Sr2ZrSnO6 (I4/m) by DFT-PBE → computed direct gap E_g,dir 4.093 eV
tetragonal HfZr3O8 (I-42m), +0.75% isotropic strain within the (110) plane by DFT-PBEsol → elastic strain energy 1.104 meV atom⁻¹, mean in-plane stress σ_∥ (positive = tensile) 2.079 GPa
2H-plumbous iodide, -2.4% isotropic strain within the (0001) plane by SevenNet-l3i5+D3(BJ) (machine-learned potential) → elastic strain energy 3.816 meV atom⁻¹, mean in-plane stress σ_∥ (positive = tensile) -0.627 GPa
TaNbN2 (C2/m), +1.5% shear strain between [001] and [010] by DFT-PBE → computed VBM–CBM gap 0.00 eV
trigonal MnPtNi (P3m1) by MACE-MPA-0 (machine-learned potential) (remark: not the ground state) → formation enthalpy -0.07 eV atom⁻¹
Pd2IrPtGe4 (Pm) by DFT-PBEsol → density of states within about 0.2 eV of the Fermi energy 0.288 states/eV per atom
orthorhombic Gd3CeO4 (Amm2), at a pressure of 5 GPa by DFT (r2SCAN) → magnetic moment per atom 3.18 μB/atom
trigonal HfSi2CGe2 (P3m1) by DFT-PBEsol → cell volume per atom 18.9 A^3/atom
tungsten(IV) telluride, two-dimensional (2D) nanosheet, in-plane uniaxial ε = -0.8%, ⊥ shortest lattice translation by DFT-PBEsol (remark: without LO-TO splitting) → top zone-centre optical mode 249 1/cm
TiCoSi (Pnma), -1.5% uniaxial strain along [010] by DFT-PBE (remark: doubtful: the average over energy may be far from the value at the Fermi level itself, and can even change the other way) → density of states within about 0.4 eV of the Fermi energy 0.790 states/eV per atom
KLiTe2 (P63/mmc), at 1.5 GPa by hybrid DFT (HSE06) → computed direct gap E_g,dir 0.599 eV
orthorhombic MnCu7Sb4 (Amm2), uniaxial strain ε = +2% along [001] by PET-OMat-S (machine-learned potential) → cell volume per atom 16.7 A^3/atom
Mg2SnSiO6 (Cm) by HSE03 → computed direct gap E_g,dir 3.819 eV
monoclinic InGaAl2O6 (Cm), -0.75% isotropic strain within the (010) plane by DFT-PBEsol → cell volume per atom 10.7 A^3/atom
tetragonal PtCoAl2 (P4/mmm) by vdW-DF-C09 → magnetic moment per atom 0.17 μB/atom
hexagonal V3Sb2Se3 (P-62m), uniaxial strain ε = +2.4% along [0001] by DFT-PBEsol → a-axis lattice constant 7.134 angstrom, unit-cell parameter c 3.579 angstrom, theoretical density 6.665 g/cm^3, ⟨d_NN⟩ 2.552 angstrom, minimum distance from Se to its nearest neighbors 2.456 angstrom, first-shell Se bond distance (max.) 2.474 angstrom
monoclinic Ga4B3P7 (Cm) by DFT (LDA) (remark: doubtful) → orientationally averaged effective hole mass (harmonic average) 0.264 mₑ
trigonal HfZrSn2S8 (P3m1), +1.6% isotropic strain within the (0001) plane by HSE06@PBE → computed direct gap E_g,dir 2.568 eV
tetragonal yttrium orthotantalate (P-4m2) by DFT (r2SCAN) → cell volume per atom 11.4 A^3/atom [lab value: YTaO4 (P2/c): volume 12.22 Å³/atom (diffraction)]
WMoO6 (Cmm2), -1.5% uniaxial strain along [001] by HSE06@PBE → computed direct gap E_g,dir 2.953 eV
monoclinic CaCo2O4 (C2/c) by DFT-PBE (remark: not the ground state) → density of states within about 0.4 eV of the Fermi energy 0.694 states/eV per atom, maximum site-projected spin moment 1.644 Bohr magnetons
SnSi5C6 (P3m1), -4.5% biaxial strain in the (0001) plane, other dimensions held by PET-OMat-S (machine-learned potential) → elastic strain energy 77.95 meV atom⁻¹, mean in-plane stress σ_∥ (positive = tensile) -27.08 GPa
WMo3N4 (P2/m) by DFT (r2SCAN) → density of states within about 0.2 eV of the Fermi energy 0.422 states/eV per atom
tetragonal Sr2TiSnO6 (P4/mmm) by SCAN (remark: doubtful) → orientationally averaged effective hole mass (harmonic average) 1.138 mₑ